| compound | space group | case | functional | remark | result | experiment |
|---|---|---|---|---|---|---|
| KFeF3 | P4/mmm | - | LDA (VWN) | - | net magnetic moment 0.0 μB per atom | - |
| TaSbO5 | I4mm | - | PET-OMat-S (machine-learned potential) | - | lowest optical phonon at the zone centre (negative if imaginary) -146.1 cm⁻¹ | - |
| half-Heusler TiPtGe | F-43m | -0.8% isotropic strain within the (001) plane | PET-MAD-S 1.6+D3(BJ) (machine-learned potential) | - | energy relative to the unstrained cell 1.552 meV/atom; mean in-plane stress, positive in tension -1.735 GPa | - |
| Mg2CdZn3O6 | R3 | +1.2% [0001] uniaxial strain | GGA-PBEsol | - | mean transverse strain -0.389 % | - |
| CdSnSi2O7 | C2 | +1.5% (001) biaxial strain, out-of-plane dimension fixed | GGA-PBE | - | mean distance to the nearest neighbour 1.744 Å; shortest distance from Sn to its first shell of neighbours 2.082 Å; longest distance from Sn to its first shell of neighbours 2.131 Å | - |
| tungsten diarsenide | C2/m | -0.8% isotropic strain within the (010) plane | PET-OMat-S (machine-learned potential) | - | energy relative to the unstrained cell 1.908 meV/atom; mean in-plane stress, positive in tension -2.216 GPa | - |
| hcp Cd | P63/mmc | -4.5% biaxial strain in the (10-10) plane | GGA-PBEsol | - | volume 21 Å³ per atom | unstrained Cd (P63/mmc): volume 21.59 Å³/atom (diffraction) |
| ordered SnS0.6Se1.4 | Cm | +1.6% isotropic strain within the (010) plane | PBE+D3(BJ) | - | lattice constant a 13.80 Å; lattice constant b 3.768 Å; lattice constant c 14.68 Å; density 5.417 g/cm³; mean distance to the nearest neighbour 2.670 Å; shortest distance from Sn to its first shell of neighbours 2.603 Å | - |
| ordered Al0.2Sc0.8N | R-3m | - | GGA-PBEsol | - | volume 11 Å³ per atom | - |
| Sn2C3Si3 | Cm | +1.5% uniaxial strain along [001] | SCAN | - | density of states within about 0.2 eV of the Fermi level 0.125 states/eV per atom | - |
| rocksalt aluminum nitride | - | +0.8% isotropic strain within the (111) plane | PBE+D2 | without LO-TO splitting | highest zone-center phonon frequency 443 cm⁻¹ | AlN (F-43m): highest zone-centre phonon 646 cm⁻¹ (film, infrared spectroscopic ellipsometry) |
| zincblende scandium nitride | F-43m | - | GGA-PBE | without LO-TO splitting | highest zone-center phonon frequency 483 cm⁻¹ | ScN (Fm-3m): highest zone-centre phonon 340.7 cm⁻¹ (film, spectroscopic ellipsometry) |
| SnPbGe2 | P-4m2 | - | LDA | doubtful: it includes the strain energy of another functional's geometry | formation energy 0.2 eV per atom | - |
| CdZnTe2 | P3m1 | at 6 GPa | HSE06@PBE | - | computed band gap 1.9 eV | - |
| TiIn | Pm-3m | in the unit cell of HfIn | r²SCAN | - | computed band gap 0.0 eV | - |
| ordered Mg0.5Zn0.5O | C2/m | uniaxially strained by +3% along [010], zero transverse strain | PBE0 | - | computed band gap 4.4 eV | Mg0.5Zn0.5O (alloy): band gap 4.5 eV (film) |
| CoAg2Cu5 | P3m1 | - | LDA | - | density of states within about 0.2 eV of the Fermi level 0.541 states/eV per atom; spin polarisation near the Fermi level -42.51 %; largest spin moment on one atom 1.762 μB | - |
| Ag4CuPdIn2 | Pmm2 | - | GGA-PBE | without LO-TO splitting | highest zone-center phonon frequency 166 cm⁻¹ | - |
| ordered Ge1.5Si1.5N4 | P-6 | +1.2% isotropic strain within the (0001) plane | PET-OMAD-S (machine-learned potential) | - | energy relative to the unstrained cell 4.454 meV/atom; mean in-plane stress, positive in tension 5.228 GPa | - |
| CoSi | Fm-3m | - | LDA | - | density of states within about 0.2 eV of the Fermi level 0.703 states/eV per atom; mean Fermi velocity 4.519 10⁵ m/s; energy relative to the P213 structure 742.9 meV/atom | - |
| ZrAlFe4 | Pmma | FM ordering | GGA-PBEsol | - | formation energy -0.3 eV per atom | - |
| GePb2C2Sn | P3m1 | in the unit cell of GeTa2C2Sn | GGA-PBEsol | - | density of states within about 0.2 eV of the Fermi level 0.395 states/eV per atom | - |
| TaSi | Cmmm | - | GGA-PBE | - | density 10.96 g/cm³; mean distance to the nearest neighbour 2.597 Å; lattice constant a 3.567 Å; lattice constant b 4.701 Å; lattice constant c 3.777 Å; mean distance from the Ta site to its 12 nearest neighbours 2.854 Å | - |
| ordered Sn0.5Si0.5O2 | Pmma | pressure: 4.5 GPa | GGA-PBE | - | mean electron effective mass 0.53 electron masses | - |